DFT results

Cr4Se3S3 (Cmc2_1) / r2SCAN+rVV10 / V/N 18.4 A^3/atom
FeScAlVN4 (Pc) / r²SCAN / V/N 10.4 A^3/atom
SnIrS4 (P6_3/mmc) / r2SCAN+rVV10 / V/N 20.3 A^3/atom
CaAs2Se4 (P21/c) / r²SCAN / V/N 29.7 A^3/atom
V3MnFe2C (Fd-3m) / GGA-PBEsol / V/N 10.7 A^3/atom
Ge5Se4S (R-3m) / r2SCAN+rVV10 / V/N 21.4 A^3/atom
CrP2O6 (I4/mmm) / r2SCAN+U+rVV10 / V/N 15.6 A^3/atom
VCrH4 (P4/mmm), ISPIN = 1 / r²SCAN / V/N 5.8 A^3/atom
Mn3Pt2Se8 (C2/m) / r²SCAN / V/N 22.6 A^3/atom
SrMnGe (P4/mmm) / r²SCAN / V/N 25.0 A^3/atom [experiment: SrMnGe (P4/nmm): volume 24.26 Å³/atom (diffraction)]
AlNbMoO7 (P2_1/m) / r2SCAN+rVV10 / V/N 11.8 A^3/atom
MgSc3GeN5 (R3m) / r²SCAN / V/N 11.5 A^3/atom
Y5Mo2O12 (C2/m) / r2SCAN+rVV10 / V/N 13.1 A^3/atom [experiment: volume 13.10 Å³/atom (diffraction)]
Ga2B (P-1) / r²SCAN / V/N 15.5 A^3/atom
LiCa4AuSi2 (I4/mcm) / r²SCAN / V/N 23.7 A^3/atom
Mn2Cu (I4/mmm) / r²SCAN / V/N 13.4 A^3/atom